Simulation summary

[r2SCAN+rVV10] GdCo(NH2)6 (R-3): density = 3.47 g cm⁻³, E_compound − E_competing phases = 51 meV atom⁻¹, cohesive energy E_c = 3.73 eV/atom
[r2SCAN+rVV10] lithium manganese zinc phosphide LiMn₂Zn₂P₃ (Imm2): calculated band gap = 0.46 eV
[PBEsol+U+V (U and V by linear response)] iron vanadium oxide Fe₃VO₆ (Pc), element: Fe: highest PBEsol+U+V on-site magnetic moment = 3.84 Bohr magnetons
[GGA-PBE] sodium tungsten oxide Na₂WO₄ (C2/c): ΔE_f = -2.09 eV/atom [experiment: Na2WO4 (Fd-3m): formation enthalpy -1544.7 kJ/mol (single crystal, 298.15 K, solution calorimetry)]
[r2SCAN+rVV10] Ba3In2O5Br (P4/mmm): calculated band gap = 0.00 eV
[r²SCAN] Ca₄GdO(BO₃)₃ (Cm): volume = 12.5 Å^3/atom [experiment: volume 12.49 Å³/atom (diffraction)]
[r2SCAN+U] silver nickel chloride AgNiCl₄ (P1): ΔE_f = -0.75 eV/atom
[r²SCAN] La₂LuAl₃ intermetallic (P6₃/mmc): volume = 25.3 Å^3/atom